DFT-LDA run on CeTe₃, sheet, +2% in-plane biaxial strain finished: net moment = 0.16 μB per atom
PBE+D2 run on Cl₂I₂MnNi (Cm) finished: net moment = 1.16 μB per atom
GGA-PBEsol run on olivine FeLiO₄P, biaxially strained by -3% in the (001) plane, cell otherwise fixed (remark: not the ground state) finished: net moment = 0.57 μB per atom [observed: unstrained FeLiO4P (orthorhombic olivine, Pnma): saturation moment per atom = 0.6286 μB (single crystal, in a saturating field, 5 K, pulsed-field magnetization)]
r2SCAN meta-GGA run on CaMn₃O₁₂Sn₄ (Im3̄) finished: net moment = 0.25 μB per atom
r2SCAN meta-GGA run on Cs₄F₁₂Ni₃Sr (R3̄m) finished: net moment = 0.30 μB per atom
r2SCAN meta-GGA run on B₂Ba₂MnO₆ (R3̄m) finished: net moment = 0.00 μB per atom
GGA-PBEsol run on O₆RuSr₂Ti (P4/mmm), biaxially strained by +2.4% in the (100) plane, cell otherwise fixed finished: net moment = 0.06 μB per atom
PBEsol+U run on GdYAs2 (R-3m) finished: net moment = 1.75 μB per atom
r2SCAN meta-GGA run on Dy₂O₃ (P3̄m1) finished: net moment = 2.00 μB per atom
GGA-PBE run on GdNiRuSi₂ (I4̄m2), +2.25% [001] uniaxial strain, lateral dimensions fixed finished: net moment = 1.42 μB per atom
WC run on AsMn₃P₂Ru₃ (P6̄) finished: net moment = 1.28 μB per atom
r²SCAN+rVV10 run on ReTe₄W (P6̄m2), under 0.5 GPa pressure finished: net moment = 0.16 μB per atom
GGA-PBE run on S₂V, sheet finished: net moment = 0.32 μB per atom
GGA-PBEsol run on MgAgAs-type ErNiSb finished: net moment = 0.93 μB per atom
GGA-PBEsol run on spinel Cr₂HgS₄, [001] axis strained uniaxially by -3% finished: net moment = 0.85 μB per atom [observed: unstrained Cr2HgS4 (spinel, Fd-3m): saturation moment per atom = 0.78 μB (in a saturating field, metamagnetic, spiral order in zero field)]
GGA-PBEsol run on CrF₃MoN₃ (Cm) finished: net moment = 0.12 μB per atom
GGA-PBE run on SbSmTe (P4/nmm), cell parameters taken from LaSbTe finished: net moment = 1.81 μB per atom
HSE06 hybrid DFT run on BiMn₂O₆Sr (I4mm), FM ordering finished: net moment = 0.70 μB per atom
GGA-PBE run on Lu3PtNi3Cd8 (Fm-3m) finished: net moment = 0.00 μB per atom
GGA-PBE run on TaVO4 (P2/m) (remark: not the ground state) finished: net moment = 0.00 μB per atom
GGA-PBE run on O₈Ti₃V (Cm), biaxial ε∥ = -0.5%, (001) plane finished: net moment = 0.08 μB per atom
GGA-PBEsol run on CuMnSb (I4̄m2), +2% [001] uniaxial strain, lateral dimensions fixed finished: net moment = 0.00 μB per atom
revPBE run on MnPtCu (P3m1) (remark: not the ground state) finished: net moment = 1.24 μB per atom
r2SCAN meta-GGA run on N₃Nb₂V (Immm), under 4.5 GPa pressure finished: net moment = 0.27 μB per atom